Computed values

Al2In5Sb7 [No. 160]
functional: PBEsol
density: 5.306 g/cm³
mean distance to the nearest neighbour: 2.759 Å
lattice constant a: 4.540 Å
lattice constant c: 77.85 Å
mean distance from the Al site to its 4 nearest neighbours: 2.724 Å

ordered Sn0.25Ge0.75 [No. 160], [0001] axis strained by +2%, remaining dimensions unchanged
functional: PBEsol
mean distance to the nearest neighbour: 2.531 Å
shortest distance from Sn to its first shell of neighbours: 2.609 Å
longest distance from Sn to its first shell of neighbours: 2.681 Å

Br3Cl3Cs2Zn2 [No. 187], biaxially strained by -1.2% in the (10-10) plane
functional: PBE
volume: 31 Å³ per atom

B2MoV [No. 109]
functional: PBE
volume: 10 Å³ per atom

Ge3C [P-6m2]
functional: PBEsol
density: 5.493 g/cm³
mean distance to the nearest neighbour: 2.114 Å
lattice constant a: 3.600 Å
lattice constant c: 12.39 Å
mean distance from the C site to its 4 nearest neighbours: 2.033 Å

MoS2, nanosheet, biaxially strained in plane by +4.5%
functional: REBO (force field)
remark: without LO-TO splitting
highest zone-center phonon frequency: 487 cm⁻¹

Te2MoO9 [P4/mmm], on the lattice of W2MoO9
functional: PBEsol
mean distance to the nearest neighbour: 1.896 Å
mean distance from the Te site to its 6 nearest neighbours: 1.905 Å

Br2Cl2CsRb3 [No. 139]
functional: SevenNet-0 (machine-learned potential)
remark: without LO-TO splitting
highest zone-center phonon frequency: 97 cm⁻¹

In2O3 [No. 164]
functional: PW91
calculated smallest direct gap: 0.546 eV
lab value: In2O3 (cubic, Ia-3): band gap = 2.8 eV (direct)

BiKMn [No. 129]
functional: r2SCAN
largest spin moment on one atom: 4.274 μB
lab value: ordered moment = 4.5 μB (powder, for Mn, 8.5 K, neutron diffraction)

ordered Cd0.75Zn0.25S [No. 215]
functional: HSE06@PBE
calculated smallest direct gap: 2.279 eV

Cr2Mo4O17Sc [No. 164]
functional: PBE+U
formation energy: -2.1 eV per atom

O6Si2Ti [No. 21], cell parameters taken from SnSi2O6
functional: r2SCAN
mean electron effective mass: 3.18 electron masses

HfSi4Ti2Zr [No. 6], biaxially strained by +3.6% in the (001) plane
functional: SevenNet-0 (machine-learned potential)
volume: 17 Å³ per atom

MoGeSi [I4mm]
functional: PET-OMat-S (machine-learned potential)
elastic constant C44: 146.3 GPa
Poisson's ratio (Hill average): 0.183
longitudinal speed of sound in a polycrystal: 6.938 km/s
transverse speed of sound in a polycrystal: 4.321 km/s
elastic Debye temperature: 582.2 K

SrTiO3 [P4mm]
functional: GW (G0W0@PBE)
calculated band gap: 3.4 eV
lab value: SrTiO3 (perovskite, Pm-3m): band gap = 3.3 eV